Calculated properties

Q: What does LAK give for SiSn [Cm] (remark: doubtful)?
A: The density of states N(E) averaged over approximately EF ± 0.2 eV is 0.018 states/eV per atom.

Task: estimate the rev-vdW-DF2 result for PbGeCO [P3m1].
Answer: E_f -0.09 eV/atom

Task: estimate the GGA-PBE result for Ni2OS [R-3m].
Answer: largest on-site spin moment 0.847 Bohr magnetons

Q: What does GGA-PBE give for tantalum tungsten carbide (Ta5W2C7) [R-3m] (under 2.5 GPa)?
A: The calculated energy gap is 0.00 eV.

Q: What does GGA-PBEsol give for Al3P2As [P3m1] (+1.5% uniaxial strain along [0001])?
A: The a is 3.905 Å, the lattice constant c is 9.739 Å, the ρ is 2.812 g/cm3, the mean NN distance is 2.395 Å, the d_min(Al–first shell) is 2.387 Å and the distance from Al to its farthest first-shell neighbor is 2.474 Å.

Q: What does GGA-PBEsol give for C15 ZrZn2?
A: The density of states N(E) averaged over approximately EF ± 0.2 eV is 1.268 states/eV per atom and the Tm is 1393 K.
Measurements on it find a melting point of 1453 K (quoted from phase-diagram compilations).

Task: estimate the GGA-PBEsol result for tantalum chromium nitride (TaCrN2) [P4/mmm] (remark: doubtful).
Answer: average Fermi velocity 6.233 10⁵ m/s

Q: What does PET-OMat-S (machine-learned potential) give for Co2PtIrSi4 [Pm] (remark: without LO-TO splitting)?
A: The highest optical phonon frequency at Γ is 422 cm^-1.

Q: What does PET-MAD-S 1.6 (machine-learned potential) give for Sn6S3Se2Te [P4/mmm]?
A: The V/N is 27.1 Å³ per atom.

Q: What does PET-OMAD-S+D3(BJ) (machine-learned potential) give for BiAsSe2Te [R3m]?
A: The c44 is 41.44 GPa and the isotropic Poisson ratio (VRH) is 0.300.

Q: What does r²SCAN+SOC give for La2Ag17 [R-3m]?
A: The density of states N(E) averaged over approximately EF ± 0.4 eV is 0.445 states/eV per atom.

Q: What does PBE+D3(BJ) give for hafnium zirconium selenide (HfZrSe4) [C2/m] (+1.5% biaxial strain parallel to (100))?
A: The calculated energy gap is 0.18 eV.

Q: What does GGA-PBEsol give for C15 YIr2 [Fd-3m] (-1% biaxial strain parallel to (001)) (remark: without LO-TO splitting)?
A: The highest optical phonon frequency at Γ is 231 cm^-1.

Q: What does r²SCAN give for Ta5NbN3 [Cm]?
A: The a is 5.290 Å, the length of lattice vector b is 9.191 Å, the lattice constant c is 4.944 Å, the ρ is 14.36 g/cm3, the mean NN distance is 2.149 Å and the lattice parameter β (conventional cell) is 90.01 degrees.

Task: estimate the vdW-DF-C09 result for niobium tungsten oxide (NbWO4) [I-4m2].
Answer: V/N 11.1 Å³ per atom

Q: What does r²SCAN give for TiHfCN [P4/mmm] (+2% biaxial strain parallel to (001))?
A: The density of states N(E) averaged over approximately EF ± 0.2 eV is 0.302 states/eV per atom, the average Fermi velocity is 6.643 10⁵ m/s, the strain energy per atom is 15.36 meV per atom and the mean in-plane normal stress in the tension-positive convention is 10.66 GPa.